Computed values

ScAuTe2 (R-3m); PBEsol; V/N: 31.4 Å3/atom
β-erbium dihydride, +2% biaxial strain in the (110) plane; LDA+U; V/N: 11.4 Å3/atom [experiment: unstrained ErH2 (Fm-3m): volume = 11.20 Å³/atom (diffraction)]
ordered Sn0.2Ge0.8 (R3m), at 3 GPa; GFN1-xTB (tight binding); V/N: 24.8 Å3/atom
nitrosyl fluoride (NOF) (P212121); r²SCAN+D3(BJ) (remark: doubtful: it relaxed to a cell whose proportions differ from the given one's by over 8%); V/N: 14.0 Å3/atom
KTlSr2Br6 (R3); r²SCAN+rVV10; V/N: 37.9 Å3/atom
CaAlSb (I4/mmm); r²SCAN; V/N: 25.4 Å3/atom
Cu3Au-type HfPt3; SevenNet-0 (machine-learned potential); V/N: 16.4 Å3/atom [experiment: HfPt3 (P63/mmc): volume = 15.83 Å³/atom (diffraction)]
SrAgO2 (C2/m), +1.2% uniaxial strain along [001]; PBEsol; V/N: 15.2 Å3/atom
Cu2SiS2Se (Imm2); PBEsol; V/N: 18.2 Å3/atom
β-trisilicon tetranitride, at 3 GPa; r²SCAN+rVV10; V/N: 10.2 Å3/atom [experiment: Si3N4 (P63/m) at ambient pressure: volume = 10.39 Å³/atom (150 K, diffraction)]
GaBAs2 (R3m), at 7.5 GPa; MACE-MPA-0 (machine-learned potential); V/N: 17.2 Å3/atom
ordered Al1.5Ga0.5STe2 (P1); PBEsol; V/N: 28.3 Å3/atom
SnPbGe7Si (Cm); BEEF-vdW; V/N: 26.9 Å3/atom
Ba2TiGeO6 (Fm-3m); PET-OMat-S (machine-learned potential); V/N: 12.8 Å3/atom
HfTaV2Ge2 (P4mm); MACE-MPA-0 (machine-learned potential); V/N: 15.8 Å3/atom
CaCd2Al2Se6 (P1); r²SCAN; V/N: 29.0 Å3/atom
Cd2ZnSeTe2 (I-4m2); rev-vdW-DF2; V/N: 31.7 Å3/atom
epsilon-FeSi-type nickel monosilicide, -1.2% uniaxial strain along [111]; HSE06; V/N: 11.1 Å3/atom [experiment: unstrained NiSi (Pnma): volume = 12.09 Å³/atom (diffraction)]
YSbV2O8 (P2); LDA; V/N: 13.8 Å3/atom
BaLaAgS2Se (Cmcm); HSE06; V/N: 27.9 Å3/atom
ordered Ba0.25Ca0.75Se (P4/mmm), at 2 GPa; AM05; V/N: 27.6 Å3/atom
Ge6S2SeTe3 (C2/m); PBEsol; V/N: 22.7 Å3/atom
RuIn3 (P42/mnm), +0.8% uniaxial strain along [110]; MACE-MPA-0 (machine-learned potential); V/N: 22.8 Å3/atom
GaBP2 (P3m1), +2% uniaxial strain along [1-100]; MS-PBEl; V/N: 16.0 Å3/atom